At the DFT (PBEsol) level, In3SbSeTe5 (space group Cm) shows a ρ of 6.640 g/cm³, an average nearest-neighbour interatomic distance of 2.861 Å, a unit-cell edge length a of 19.26 Å, a lattice parameter b of 4.254 Å, a c of 7.263 Å and a lattice parameter β (conventional cell) of 96.06 deg. At the PET-OMAD-S (machine-learned potential) level, N2 Pb2 Zn1 (space group I4/mmm, #139) (external pressure of 2.5 GPa) shows a volume of 17.3 A^3/atom. At the DFT (PBE) level, ordered Ga0.5Al0.5N (space group Pmn21, #31) (uniaxial [100] strain of -2.4%) shows a volume of 11.0 A^3/atom. At the r2SCAN meta-GGA level, Ir1 Pt3 Si4 (space group Cm, #8) (uniaxial [001] strain of -1.5%) shows a volume of 14.7 A^3/atom. According to DFT (PBEsol), Cd3SSe2 (space group Cm) (-0.5% uniaxial strain along [001]) has a volume of 27.0 A^3/atom. According to DFT-LDA, Nb3MoO6 (space group R3) (remark: doubtful: it includes the strain energy of another functional's geometry) has an E_form of -2.53 eV atom⁻¹. At the MACE-MPA-0 (machine-learned potential) level, ZrSiO4 (space group C2) shows a volume of 19.7 A^3/atom. In the lab, ZrSiO4 (I41/amd) shows a volume of 10.86 Å³/atom (diffraction). According to PET-MAD-S 1.6 (machine-learned potential), C2 Hf1 Si1 (space group R3m, #160) has a G_Hill of 62.60 GPa, a polycrystalline Young's modulus (Hill) of 165.9 GPa, an elastic tensor component C11 of 277.7 GPa, an elastic tensor component C12 of 84.12 GPa, an elastic tensor component C13 of 92.21 GPa and an elastic tensor component C33 of 334.8 GPa. According to DFT (PBEsol), Mg1 O2 Sn1 (space group P3m1, #156) (remark: doubtful: the gap is so narrow that the bands may be crossed or inverted) has a calculated band gap Eg of 0.03 eV. According to DFT (PBEsol), Bi1 O6 Sr2 Ta1 (space group Pmm2, #25) (constrained to the Ba2BiTaO6 lattice) has an electron effective mass of 2.08 mₑ. According to LAK, F2 Fe2 O1 S2 Sr2 (space group I4/mmm, #139) (nonmagnetic calculation) (remark: doubtful: it includes the strain energy of another functional's geometry) has a relative energy vs. the run started from ferromagnetic order of 1637 meV per Fe atom. According to SCAN, ZnSiAs2 (space group R3m) has a D(E) averaged from about 0.2 eV below to about 0.2 eV above EF of 0.122 states/eV per atom. At the DFT (PBE) level, BaScInSi2 (space group Cmmm) shows a volume of 25.2 A^3/atom. At the vdW-DF level, ordered Hf0.5Zr0.5O2 (space group Pc, #7) shows a calculated direct gap Eg,dir of 3.845 eV. According to DFT (PBEsol), Ni7Ru (space group Fm-3m) has a volume of 10.8 A^3/atom. At the HSE06@PBE level, Ge2 Sn1 Te3 (space group Cm, #8) (-3% (100) biaxial strain, out-of-plane dimension fixed) shows a calculated band gap Eg of 0.21 eV. At the SevenNet-l3i5 (machine-learned potential) level, ScAlSi2O7 (space group C2) (-1.5% biaxial strain in the (100) plane) shows a strain energy per atom of 3.672 meV atom⁻¹ and a mean in-plane stress (negative in compression) of -3.675 GPa. At the GFN1-xTB (tight binding) level, Pb1 Te1 (space group P63/mmc, #194) (-4.5% (0001) biaxial strain, out-of-plane dimension fixed) shows a min. optical phonon freq. at Γ (imag. as negative) of 76.32 cm^-1. At the DFT (PBEsol) level, Al2 B2 Ga1 N5 (space group R3m, #160) shows a calculated band gap Eg of 2.57 eV. According to r2SCAN meta-GGA, As1 Ga1 has a bulk elastic modulus of 74 GPa. In experiments on it, the bulk modulus is 74.8 GPa (single crystal, 300 K, from single-crystal elastic constants). At the DFT (PBEsol) level, As2 B1 Ga1 (space group P-4m2, #115) (constrained to the GaBP2 lattice) shows an elastic tensor component C33 of 268.1 GPa, an elastic tensor component C44 of 79.01 GPa, a Voigt-Reuss-Hill Poisson ratio ν_VRH of 0.321, a polycrystalline longitudinal sound velocity of 6.530 km s⁻¹, a S-wave velocity of the polycrystalline material of 3.356 km s⁻¹ and a Debye temperature (elastic) of 449.1 K. At the DFT-LDA level, CuAl2-type CrSb2 (alternating spin-up and spin-down (110) planes) shows a calculated band gap Eg of 0.00 eV. Experiment gives CrSb2 (marcasite/loellingite type, Pnnm) a band gap of 0.14 eV (200 to 260 K, thermal gap, from slope Eg/2kT, resistivity vs temperature). At the PBE+D3(BJ) level, Hf1 Se6 Zr2 (space group C2/m, #12) (+2.4% strain along [100], no Poisson relaxation) shows a strain energy per atom of 4.735 meV atom⁻¹ and a tension-positive uniaxial stress of 2.607 GPa. At the DFT (PBE) level, Ge1 Mg1 Ni2 (space group Fm-3m, #225) shows an elastic tensor component C44 of 47.72 GPa, a Voigt-Reuss-Hill Poisson ratio ν_VRH of 0.383, a polycrystalline longitudinal sound velocity of 4.880 km s⁻¹, a S-wave velocity of the polycrystalline material of 2.128 km s⁻¹ and a Debye temperature (elastic) of 302.4 K. At the optB88-vdW level, B4 In1 N5 (space group R3m, #160) shows an E_form of -0.64 eV atom⁻¹. According to MACE-MPA-0 (machine-learned potential), ordered Hf0.5Ti0.5N (space group Pmmn, #59) (remark: without LO-TO splitting) has an ω_max(Γ) of 600 cm^-1. According to HSE06@PBE, MgGeO3 (space group C2/m) (-1.5% biaxial strain in the (001) plane) has a calculated direct gap Eg,dir of 4.620 eV. When unstrained MgGeO3 (Pbca) is measured, the optical gap is 5.68 eV (polycrystal, 295 K, diffuse reflectance). At the TPSS level, Mo1 N6 Nb2 Ti3 (space group P4/mmm, #123) shows a D(E) averaged from about 0.4 eV below to about 0.4 eV above EF of 0.510 states/eV per atom. According to vdW-DF-cx, Ni3 Rb2 S4 (space group Fmmm, #69) (uniaxial [010] strain of -0.75%) has a strain energy per atom of 0.248 meV atom⁻¹ and a tension-positive uniaxial stress of -0.488 GPa. According to optB88-vdW, NbTi3C2Si2 (space group Pmm2) has a D(E) averaged from about 0.2 eV below to about 0.2 eV above EF of 0.689 states/eV per atom. At the PET-MAD-S 1.6 (machine-learned potential) level, Pd1 Pt4 (space group R-3m, #166) shows an elastic tensor component C44 of 21.51 GPa. According to DFT-LDA, Al3 Ni2 (space group R-3m, #166) ((11-20) biaxial strain, ε = +2%) has a D(E) averaged from about 0.2 eV below to about 0.2 eV above EF of 0.642 states/eV per atom.